With DFT (r2SCAN), we obtain for cubic scandium iridium boride ScIr3B in Pm-3m, No. 221 a mean atomic volume of 14.0 A^3/atom. In the lab, ScIr3B (Pm-3m) shows a volume of 12.79 Å³/atom (diffraction).
With DFT (r2SCAN), we obtain for monoclinic potassium bismuth fluoride K2Bi3F11 in Cm, No. 8 a mean atomic volume of 16.0 A^3/atom.